Crystal & Symmetry & System & experiment & Theory & Remark & Result \\
\hline
MnRu$_2$Sn & R$\bar{3}$m, no. 166 & - & - & N12 & - & net spin moment 0.00 μB per atom \\
LiYLuF$_7$ & Amm2, no. 38 & - & - & r2SCAN & - & electron effective mass m* 0.68 m₀ \\
Zn2SnSiN4 & Pm & - & - & r2SCAN & - & calculated smallest valence-to-conduction band gap at the same k-point 0.285 eV \\
Cu2ZnSiSe2Te2 & Fmm2 & - & - & r2SCAN & without LO-TO splitting & highest phonon wavenumber at q = 0 (without LO–TO splitting) 371 cm^-1 \\
MgTe & F-43m & +2% uniaxial strain along [001], other dimensions held & unstrained MgTe (zincblende, F-43m): band gap = 3.4 eV (direct, low temperature) & HSE06 & - & calculated smallest valence-to-conduction band gap at the same k-point 3.134 eV \\
Cs$_5$K$_3$S$_2$Se$_2$ & Cm, no. 8 & ε = +2.4% along [100], all other strain components zero & - & r2SCAN & - & strain energy per atom 1.588 meV per atom; uniaxial stress (tension positive) 0.472 GPa \\
MAX-phase V$_2$GaC & - & +1.5% equibiaxial strain in (0001) & - & r2SCAN & - & V/N 12.0 Å³ per atom \\
BaHfSb$_2$O$_8$ & P$\bar{3}$m1, no. 164 & - & - & SevenNet-0 (machine-learned potential) & - & Voigt–Reuss–Hill shear modulus 18.38 GPa; Young's modulus E in the Hill approximation 49.09 GPa; elastic stiffness coefficient c$_{11}$ 102.7 GPa; elastic stiffness coefficient c$_{12}$ 67.66 GPa; elastic stiffness coefficient c$_{13}$ 19.79 GPa; elastic stiffness coefficient c$_{33}$ 63.21 GPa \\
InGa$_3$Al$_2$P$_6$ & P3m1, no. 156 & - & - & r2SCAN & - & crystallographic density D$_x$ 3.674 g/cm3; ⟨d$_{NN}$⟩ 2.382 angstrom; lattice parameter a 3.902 angstrom; c-axis lattice parameter 19.33 angstrom; mean bond length between the P site and its 4 nearest neighbours 2.400 angstrom \\
FeGaPb & F$\bar{4}$3m, no. 216 & - & - & HSEsol & not the ground state & density of electronic states g(E) within roughly 0.2 eV on either side of the Fermi level 0.509 states/eV per atom; DOS spin polarization near E$_F$ -37.67 %; largest atomic spin magnetic moment 2.849 μB \\
In$_5$GaP$_6$ & P31m, no. 157 & - & - & AK13 & - & electron effective mass m* 0.16 m₀ \\
Si$_5$C$_3$SnGe & Cm, no. 8 & - & - & AM05 & doubtful: it includes the strain energy of another functional's geometry & formation energy referenced to the Imm2 phases of Si$_5$C$_3$Ge$_2$ and Si$_5$C$_3$Sn$_2$ 7.657 meV per atom \\
InAl$_3$P$_3$As & P3m1, no. 156 & - & - & LDA & - & V/N 21.7 Å³ per atom \\
MgZn$_3$O$_4$ & P3m1, no. 156 & ε = +2.25% along [0001], all other strain components zero & Mg0.25Zn0.75O (alloy, wurtzite, P63mc): band gap = 3.8 eV (film, 300 K, optical absorption) & PBE0 & - & calculated smallest valence-to-conduction band gap at the same k-point 3.531 eV \\
Ca$_2$HFCl$_2$ & P$\bar{4}$m2, no. 115 & - & - & PBEsol & - & ε$_s$ 10.5 \\
Y$_2$ZrN$_3$ & P$\bar{3}$m1, no. 164 & at 12 GPa & - & r2SCAN & - & softest optical mode frequency at q = 0 (negative if unstable) 147.3 cm^-1 \\
TiAg$_2$ & P4/nmm, no. 129 & - & - & LDA (VWN) & - & density of electronic states g(E) within roughly 0.2 eV on either side of the Fermi level 0.557 states/eV per atom \\
Cu$_3$Ni$_4$Ge$_2$ & P$\bar{3}$m1, no. 164 & - & - & r2SCAN & - & softest optical mode frequency at q = 0 (negative if unstable) 84.99 cm^-1 \\
Cs$_2$CdSnBr$_6$ & Fm$\bar{3}$m, no. 225 & - & - & MS2 & doubtful: it includes the strain energy of another functional's geometry & formation energy -1.37 eV per atom \\
Ni$_2$In$_3$ & P$\bar{3}$m1, no. 164 & - & a = 4.39, c = 5.3 Å (δ', D5_13) & r2SCAN & - & crystallographic density D$_x$ 8.714 g/cm3; ⟨d$_{NN}$⟩ 2.625 angstrom; lattice parameter a 4.380 angstrom; c-axis lattice parameter 5.297 angstrom; mean bond length between the Ni site and its 11 nearest neighbours 2.757 angstrom \\
Cu$_5$Ge & R32, no. 155 & +2.4% equibiaxial strain in (0001) & - & r2SCAN & without LO-TO splitting & highest phonon wavenumber at q = 0 (without LO–TO splitting) 245 cm^-1 \\
FePdPt$_2$ & P4/mmm, no. 123 & ε = +1.5% along [110], all other strain components zero & - & r2SCAN & - & density of electronic states g(E) within roughly 0.2 eV on either side of the Fermi level 0.655 states/eV per atom; mean magnitude of the group velocity on the Fermi surface 3.909 10⁵ m/s; largest atomic spin magnetic moment 3.585 μB; strain energy per atom 3.483 meV per atom; uniaxial stress (tension positive) 4.990 GPa \\
La3GaO & Pm-3m & - & - & WC & - & density of electronic states g(E) within roughly 0.2 eV on either side of the Fermi level 0.629 states/eV per atom \\
FeGa$_2$Si & P6$_3$/mmc, no. 194 & - & - & WC & - & density of electronic states g(E) within roughly 0.2 eV on either side of the Fermi level 0.406 states/eV per atom \\